Within DFT (PBE), TcMn2Ga2Al10 (space group Cm) is found to have a maximum local spin moment of 0.820 Bohr magnetons.
Within PBE+U, Be2EuF8Rb2 (space group No. 166) is found to have a maximum local spin moment of 6.740 Bohr magnetons.
Pb2FeTaO6 (space group P4/mmm) (+0.8% biaxial strain in the (001) plane) was studied in HSE06 hybrid DFT (remark: not the ground state), where its maximum local spin moment equals 4.052 Bohr magnetons. In experiments on unstrained Pb2FeTaO6 (alloy, R3m), the ordered moment is 3.08 μB (for Fe, 10 K, neutron powder diffraction).
FeIrMg3O6 (space group No. 167) was studied in PBE+U, where its maximum local spin moment equals 4.200 Bohr magnetons.
CrO8TlW2 (space group No. 164) was studied in r2SCAN meta-GGA, where its maximum local spin moment equals 2.810 Bohr magnetons.
Within HSE06 hybrid DFT, MnO8Sr3V (space group No. 160) is found to have a maximum local spin moment of 1.783 Bohr magnetons.
CsCuF6Mn (space group No. 15) was studied in PBE+U, where its maximum local spin moment equals 3.820 Bohr magnetons.
AgO6SrV2 (space group No. 65) was studied in r2SCAN meta-GGA, where its maximum local spin moment equals 0.630 Bohr magnetons.